hexagonal PRbZn (P6₃/mmc) / r2SCANh / calculated bandgap energy 1.6 eV
rhombohedral PtSeSn (R3) / hybrid DFT (HSE06) / calculated bandgap energy 0.9 eV
elpasolite BiF₆NaRb₂ / G0W0 with spin-orbit coupling / calculated bandgap energy 7.6 eV
monoclinic Al₃PS₃ (Pm) / DFT (r2SCAN) / calculated bandgap energy 2.3 eV
monoclinic PtV₅ (C2/m) / DFT (r2SCAN) / calculated bandgap energy 0.0 eV
trigonal LaO₆RhSe (P312) / DFT (r2SCAN) / calculated bandgap energy 2.1 eV
hexagonal HgS₂Ta (P6₃/mmc) / DFT (r2SCAN) / calculated bandgap energy 0.0 eV
tetragonal CuLi₂NbS₄ (P4̄2m) / hybrid DFT (HSE06) / calculated bandgap energy 3.1 eV
orthorhombic IrSSb (Pmn2₁) / hybrid DFT (HSE06) / calculated bandgap energy 1.3 eV
CuGaAlSbTe2 (Imm2) / DFT (r2SCAN) / calculated bandgap energy 0.5 eV
orthorhombic BN₂Na₃ (Immm) / hybrid DFT (HSE06) / calculated bandgap energy 2.3 eV
rhombohedral RbSbTe₂ (R3̄m) / hybrid DFT (HSE06) / calculated bandgap energy 1.2 eV
monoclinic Cs₂SSeTe (Cc) / DD-RSH-CAM with spin-orbit coupling / calculated bandgap energy 2.4 eV
orthorhombic sodium azide (NaN₃) (Pmmn) / hybrid DFT (HSE06) / calculated bandgap energy 5.7 eV
monoclinic O₉Po₃Y₂ (C2) / hybrid DFT (HSE06) / calculated bandgap energy 3.1 eV
trigonal Na₂PbS₂ (P3̄m1) / hybrid DFT (HSE06) / calculated bandgap energy 2.4 eV
orthorhombic AgLi₃S₂ (Ibam) / hybrid DFT (HSE06) / calculated bandgap energy 3.2 eV
AgNbO3 (R3c) / hybrid DFT (HSE06) / calculated bandgap energy 3.4 eV; vs measured: AgNbO3 (Pbcm): optical gap 2.8 eV (roughly, at an unstated temperature, by optical absorption, on a polycrystal)
triclinic AlF₄Hg (P1̄) / DFT (r2SCAN) / calculated bandgap energy 3.6 eV
tetragonal BBa₂F₂NaO₃ (P4̄2₁m) / DD-r2SCANH with spin-orbit coupling / calculated bandgap energy 7.2 eV
trigonal HKSiSn (P3m1) / hybrid DFT (HSE06) / calculated bandgap energy 1.7 eV
Th3SiC (Cmcm) / DFT (r2SCAN) / calculated bandgap energy 0.0 eV
alpha-N₂SZr₂ / hybrid DFT (HSE06) / calculated bandgap energy 1.4 eV; vs measured: N2SZr2 (P63/mmc): optical gap 2.9 eV (film, nanostructure, 99 nm, ellipsometry)
GeBrF7 (Amm2) / r2SCAN+rVV10 / calculated bandgap energy 3.2 eV
NaInS2 (R-3m) / DD-RSH-CAM with spin-orbit coupling / calculated bandgap energy 3.5 eV; vs measured: band gap 2.3 eV
trigonal HLiMoN₂ (P3m1) / vdW-DF3-opt2 / calculated bandgap energy 0.1 eV
tetragonal NaSc₄Se₅ (I4/m) / r2SCAN+rVV10 / calculated bandgap energy 0.0 eV
orthorhombic BeGeLi₂O₄ (Pmn2₁) / DFT (r2SCAN) / calculated bandgap energy 4.8 eV
orthorhombic C₄CuSc₃ (Immm) / DFT (r2SCAN) / calculated bandgap energy 0.0 eV
trigonal B₂K₃O₆Sc (P3̄m1) / DFT (r2SCAN) / calculated bandgap energy 3.4 eV
thorium brannerite (ThTi₂O₆), start: r²SCAN / GW (G0W0 from r2SCAN) / calculated bandgap energy 4.9 eV
rhombohedral HInS₂ (R3m) / DD-RSH-CAM with spin-orbit coupling / calculated bandgap energy 3.7 eV